MgMnTeO6 in P312, #149, under 2 GPa pressure; LDA (remark: not the ground state); atomic volume 10.2 Å^3/atom
FeSeO in P21/c, at 20 GPa; r²SCAN; atomic volume 10.9 Å^3/atom
intermetallic VWZn in P3m1, #156; r²SCAN; atomic volume 14.4 Å^3/atom
lead cadmium selenide PbCdSe2 in I-42d, #122; SOGGA; atomic volume 32.9 Å^3/atom
intermetallic Mg2Cu in Fm-3m, #225; LDA; atomic volume 19.3 Å^3/atom; vs lab value: Mg2Cu (Fddd): volume 18.22 Å³/atom (diffraction)
Li2CdSiTe4 in I-42m, #121, ε_[001] = -0.75%, uniaxial; GGA-PBEsol; atomic volume 29.6 Å^3/atom
C4H7BrINS2 in Cc, #9; PET-MAD-S 1.6+D3(BJ) (machine-learned potential); atomic volume 13.9 Å^3/atom; vs lab value: volume 14.56 Å³/atom (293 K, diffraction)
Eu2H3Cl in P-3m1, +2.4% biaxial strain in the (0001) plane; PET-OMat-S (machine-learned potential); atomic volume 16.6 Å^3/atom
iridium germanide Ir8Ge in I4/mmm, #139; r²SCAN; atomic volume 14.4 Å^3/atom
L12 PtCu3, ε_biax = -1% in the (110) plane; r²SCAN; atomic volume 12.4 Å^3/atom
xenon in P63/mmc, #194; r2SCAN+D4+SOC; atomic volume 62.2 Å^3/atom
Cd2Mn2SSe3 in P1, -1.2% uniaxial strain along [001]; r²SCAN; atomic volume 26.0 Å^3/atom
strontium lanthanum iron oxide SrLaFe2O5 in P4/mmm, #123; N12 (remark: doubtful); atomic volume 12.1 Å^3/atom
barium scandium oxide Ba3Sc4O9 in R-3, #148, ε_biax = -3% in the (0001) plane; GGA-PBEsol; atomic volume 13.5 Å^3/atom
cesium cadmium selenide Cs2CdSe2 in Ibam, #72; HSE; atomic volume 39.3 Å^3/atom
NiPdIn2 in Pmm2; SevenNet-0 (machine-learned potential); atomic volume 16.8 Å^3/atom
tantalum ruthenium oxide TaRu3O8 in R-3, #148; r²SCAN; atomic volume 9.8 Å^3/atom
ZrSiC2 in Pmm2, #25; MACE-MPA-0 (machine-learned potential); atomic volume 12.0 Å^3/atom
ordered Hg0.25Mg0.75S0.75Te0.25 in P3m1, #156; PET-MAD-S 1.6+D3(BJ) (machine-learned potential); atomic volume 25.6 Å^3/atom
ordered Hf0.5Ti0.5NiCuIn in I-4, #82; r²SCAN; atomic volume 15.6 Å^3/atom
lead aluminum zirconium oxide PbAl2ZrO6 in P4/mmm, #123; AM05; atomic volume 10.1 Å^3/atom
Rb2GeClBr5 in I4mm, #107, ε_biax = +1.6% in the (001) plane; HSE; atomic volume 33.8 Å^3/atom
Pr2Zr2O5S2 in I4/mmm; MACE-MPA-0 (machine-learned potential); atomic volume 18.2 Å^3/atom
intermetallic V10Ru in C2/m, #12; HSE; atomic volume 13.0 Å^3/atom
Ag2GaAsSe4 in I-4, #82; r²SCAN; atomic volume 26.5 Å^3/atom
francium nickel hydride Fr2NiH4 in I4/mmm, #139; HSE; atomic volume 24.6 Å^3/atom
intermetallic YCu2AlGa in I4mm, #107, under 10 GPa pressure; r²SCAN; atomic volume 15.7 Å^3/atom
Ag2LiSbTe4 in I-42m; r²SCAN; atomic volume 33.3 Å^3/atom
LaFeCN in P4/nmm, #129, under 20 GPa pressure; PET-OMat-S (machine-learned potential); atomic volume 11.1 Å^3/atom
Cs2KHTe2O8 in C2/m, #12; r2SCAN+D3(BJ)-ATM; atomic volume 19.6 Å^3/atom
GeBi2Sb2Te7 in P-3m1; rev-vdW-DF2; atomic volume 32.5 Å^3/atom
intermetallic NiIr2Cu3 in Pmmm, #47; HSE; atomic volume 12.5 Å^3/atom